Computed values

DFT-PBEsol run on SrO2 (C2/c) finished: V/N = 14.8 Å³ per atom; vs expt.: SrO2 (I4/mmm): volume 13.76 Å³/atom (diffraction)
PET-OMat-S (machine-learned potential) run on Ti3InN (Pm-3m), -2% biaxial strain in the (001) plane finished: V/N = 14.7 Å³ per atom
MACE-MPA-0 (machine-learned potential) run on rhombohedral PtTe (R3m) finished: V/N = 23.4 Å³ per atom; vs expt.: PtTe (P63/mmc): volume 19.93 Å³/atom (diffraction)
r²SCAN-L run on monoclinic Na2K2SiO4 (C2/m) finished: V/N = 13.6 Å³ per atom
DFT-r2SCAN run on trigonal AuCuTe2 (P3m1) finished: V/N = 27.1 Å³ per atom
vdW-DF-C09 run on orthorhombic Al3CuRu2 (Cmmm) finished: V/N = 13.2 Å³ per atom
DFT-PBEsol run on CsCl-type MnNi, uniaxial strain ∥ [110]: -0.8% finished: V/N = 11.8 Å³ per atom; vs expt.: unstrained MnNi (Pm-3m): volume 13.23 Å³/atom (diffraction)
DFT-HSE06 run on B2Al2NAsP2 (C2) finished: V/N = 13.6 Å³ per atom
MACE-MPA-0 (machine-learned potential) run on rhombohedral NbHfBN (R3m) finished: V/N = 12.0 Å³ per atom
PET-OMat-S (machine-learned potential) run on Ta2Zr2MoP5 (P-6m2) finished: V/N = 16.6 Å³ per atom
AM05 run on trigonal Cr2TiCN2 (P3m1) finished: V/N = 8.4 Å³ per atom
DFT-PBEsol run on Pb4Ir2Pt2C3N (Fmmm) (remark: doubtful: two programs disagree under PBEsol) finished: V/N = 18.6 Å³ per atom
TM run on full-Heusler AlNi2Mn finished: V/N = 11.7 Å³ per atom
DFT-r2SCAN run on hexagonal TaB4 (P63/mmc) finished: V/N = 8.7 Å³ per atom
DFT-r2SCAN run on Ta4SnC2P (P-6m2) finished: V/N = 14.6 Å³ per atom
MACE-MPA-0 (machine-learned potential) run on RhSb (P63/mmc) finished: V/N = 19.5 Å³ per atom; vs expt.: RhSb (Pnma): volume 18.23 Å³/atom (diffraction)
PET-OMat-S (machine-learned potential) run on La2O2Se (P-3m1), at 0.5 GPa finished: V/N = 20.8 Å³ per atom; vs expt.: La2O2Se (P-3m1) at ambient pressure: volume 20.44 Å³/atom (diffraction)
DFT-r2SCAN run on Ba4RhAsBr2 (P2/m) finished: V/N = 37.1 Å³ per atom
DFT (LDA) run on cubic Zn4PdNi3As4 (P-43m) finished: V/N = 14.9 Å³ per atom
PET-OMat-S (machine-learned potential) run on Al3BP3Sb (P3m1), at 2 GPa finished: V/N = 19.8 Å³ per atom
rVV10 run on Ge2S3Se (Pm), +1% biaxial strain in the (100) plane finished: V/N = 21.5 Å³ per atom
DFT-PBEsol run on MgCdZn2Te4 (P3m1) finished: V/N = 30.8 Å³ per atom
DFT-r2SCAN run on orthorhombic AlGa2NiIr2Ti3 (Amm2) finished: V/N = 14.6 Å³ per atom
DFT (LDA) run on trigonal LaCsSe2 (P-3m1) finished: V/N = 34.1 Å³ per atom
DFT-r2SCAN run on FeMg2 (Cmcm) finished: V/N = 17.6 Å³ per atom
BEEF-vdW run on trigonal Zr2SSe2Te (P3m1) finished: V/N = 28.7 Å³ per atom
DFT-HSE06 run on monoclinic TaGdO4 (P2/c) finished: V/N = 12.7 Å³ per atom; vs expt.: volume 12.61 Å³/atom (diffraction)
DFT-r2SCAN run on tetragonal LiIr3 (P4/mmm) finished: V/N = 13.8 Å³ per atom; vs expt.: LiIr3 (Imm2): volume 13.57 Å³/atom (diffraction)
DFT-PBEsol run on hexagonal SnCoMg2 (P63/mmc), uniaxial strain ∥ [11-20]: -1% finished: V/N = 17.8 Å³ per atom
DFT (LDA) run on monoclinic InB3N4 (Pm) finished: V/N = 8.5 Å³ per atom
PET-MAD-S 1.6 (machine-learned potential) run on monoclinic AuPd (C2/m) finished: V/N = 16.3 Å³ per atom
DFT-r2SCAN run on Ir2Cu2Ni (C2/m) finished: V/N = 12.7 Å³ per atom